Simulation summary

Ga4NP2Sb [No. 156], -1% [1-100] uniaxial strain / hybrid DFT (HSE06) / volume per atom 19.8 Å³ per atom
Hf2RhAl3 [R-3m] / DFT (r2SCAN) / volume per atom 16.6 Å³ per atom
LiAlSe2 [No. 122] / r²SCAN+D3(BJ)-ATM / volume per atom 22.8 Å³ per atom
LiScPtSi [No. 216], +1% (001) biaxial strain / DFT-PBEsol / volume per atom 14.6 Å³ per atom
HfZrCo2Zn [No. 44], +2.25% [010] uniaxial strain / DFT (r2SCAN) / volume per atom 15.5 Å³ per atom
MgIn2SnAs4 [I-42m], at 2 GPa / PBE0+SOC / volume per atom 27.1 Å³ per atom
half-Heusler ZrRhSb, +1.5% (110) biaxial strain / PET-MAD-S 1.6 (machine-learned potential) / volume per atom 21.1 Å³ per atom
Ca2LaTaO6 [No. 148], -0.8% (0001) biaxial strain / r²SCAN+rVV10 / volume per atom 14.2 Å³ per atom
AuCuHgSiS4 [No. 82] / DFT-PBEsol / volume per atom 20.0 Å³ per atom
ordered Mg0.5Hg0.5O [No. 166] / DFT (LDA) / volume per atom 12.8 Å³ per atom
Cd3HgZn2Te6 [No. 8], +1% (100) biaxial strain / DFT (r2SCAN) / volume per atom 33.1 Å³ per atom
Ti6ZnSi [No. 187] / DFT (r2SCAN) / volume per atom 15.7 Å³ per atom
HfZrCS [No. 187] / DFT-PBEsol / volume per atom 14.8 Å³ per atom
Hf4CN3 [No. 65] / vdW-DF3-opt2 / volume per atom 11.7 Å³ per atom
1T-HfS2 [P-3m1], -0.75% uniaxial strain along [11-20] / r²SCAN+D3(BJ) / volume per atom 22.1 Å³ per atom
Cd2GeTe4 [No. 82] / hybrid DFT (HSE06) / volume per atom 33.8 Å³ per atom
MgTlF3 [No. 221], P = 8 GPa / DFT (r2SCAN) / volume per atom 12.5 Å³ per atom
MnCo2AgN [No. 123] / DFT-PBEsol / volume per atom 11.0 Å³ per atom
YScF6 [Fm-3m] / DFT (LDA) / volume per atom 17.6 Å³ per atom
NbCo2Sn [Fm-3m] / vdW-DF-cx / volume per atom 14.4 Å³ per atom [experiment: volume = 14.56 Å³/atom (diffraction)]
orthorhombic CuTe, +1.5% (001) biaxial strain / r²SCAN+rVV10 / volume per atom 23.1 Å³ per atom [experiment: unstrained CuTe (Pmmn): volume = 22.45 Å³/atom (diffraction)]
ScSF [No. 129] / GAM / volume per atom 14.2 Å³ per atom
1T-PtS2 / rVV10 / volume per atom 19.1 Å³ per atom [experiment: volume = 18.26 Å³/atom (diffraction)]
RuPt [P-6m2] / DFT-PBEsol / volume per atom 14.2 Å³ per atom
GeSi2 [Imma] / DFT (r2SCAN) / volume per atom 20.9 Å³ per atom
ordered Hg0.5Cd0.25Zn0.25Te [No. 82] / DFT-PBEsol / volume per atom 32.6 Å³ per atom
Hf2Bi [No. 139] / hybrid DFT (HSE06) / volume per atom 23.4 Å³ per atom
ScRhCuSi2 [No. 22] / AM05 / volume per atom 14.7 Å³ per atom
Cd2Zr3O8 [No. 12] / mBEEF / volume per atom 14.4 Å³ per atom
ZrMo2N3 [No. 129] / DFT-PBEsol / volume per atom 10.4 Å³ per atom
ScHfN2 [No. 166] / SG4 / volume per atom 11.2 Å³ per atom
TiMoSi2C4 [No. 156], P = 4 GPa / DFT (r2SCAN) / volume per atom 11.5 Å³ per atom